First-principles data

Task: estimate the DFT (PBEsol) result for hexagonal WC [P-6m2, No. 187] (-0.5% equibiaxial strain in (0001)).
Answer: atomic volume 10.2 Å^3/atom
In experiments on unstrained WC (P-6m2), the volume is 10.38 Å³/atom (300 K, diffraction).

Q: What does DFT (PBEsol) give for rhombohedral Si5Ge2Sn3 [R3m, No. 160] (P = 6 GPa)?
A: The atomic volume is 22.6 Å^3/atom.

Task: estimate the DFT (PBE) result for tetragonal Na2CaOF2 [P4/mmm, No. 123] (+1% strain applied along the [001] axis).
Answer: atomic volume 17.1 Å^3/atom

Q: What does MACE-MPA-0 (machine-learned potential) give for trigonal InBN2 [P3m1, No. 156]?
A: The atomic volume is 10.5 Å^3/atom.

Q: What does PET-OMat-S (machine-learned potential) give for orthorhombic Mn2Fe3Pd7 [Fmmm, No. 69] (remark: not the ground state)?
A: The atomic volume is 14.6 Å^3/atom.

Q: What does DFT (PBEsol) give for cubic HfCo2 [Fd-3m, No. 227] (-0.5% equibiaxial strain in (001))?
A: The atomic volume is 13.0 Å^3/atom.
As measured, unstrained HfCo2 (Fd-3m) has a volume of 13.68 Å³/atom (diffraction).

Task: estimate the DFT (PBEsol) result for trigonal B3AlIn2N6 [P31m, No. 157].
Answer: atomic volume 9.6 Å^3/atom

Q: What does DFT (PBEsol) give for monoclinic KCrO2 [C2/m, No. 12] (+2% equibiaxial strain in (100))?
A: The atomic volume is 12.0 Å^3/atom.
When unstrained KCrO2 (R-3m) is measured, the volume is 11.97 Å³/atom (diffraction).

Task: estimate the vdW-DF2 result for hexagonal BaAlSi [P-6m2, No. 187].
Answer: atomic volume 29.7 Å^3/atom

Task: estimate the DFT (PBEsol) result for hexagonal InAlSe3 [P63/mmc, No. 194].
Answer: atomic volume 24.5 Å^3/atom

Task: estimate the PET-MAD-S 1.6 (machine-learned potential) result for RbCuTiN2 [P-4m2].
Answer: atomic volume 16.8 Å^3/atom

Task: estimate the SevenNet-0+D3(BJ) (machine-learned potential) result for monoclinic CdMg2ZnS3Se [Cm, No. 8] (+1.2% equibiaxial strain in (001)).
Answer: atomic volume 23.2 Å^3/atom

Task: estimate the DFT (PBEsol) result for tetragonal Na3In [I4/mmm, No. 139] (P = 6 GPa).
Answer: atomic volume 22.6 Å^3/atom

Q: What does revPBE give for orthorhombic KAuCl2 [Amm2, No. 38]?
A: The atomic volume is 28.3 Å^3/atom.

Q: What does LAK give for hexagonal ZnSe?
A: The atomic volume is 23.8 Å^3/atom.
In the lab, it shows a volume of 22.39 Å³/atom (diffraction).

Task: estimate the r2SCAN meta-GGA result for rhombohedral Pt3NiAl4 [R3, No. 146].
Answer: atomic volume 14.0 Å^3/atom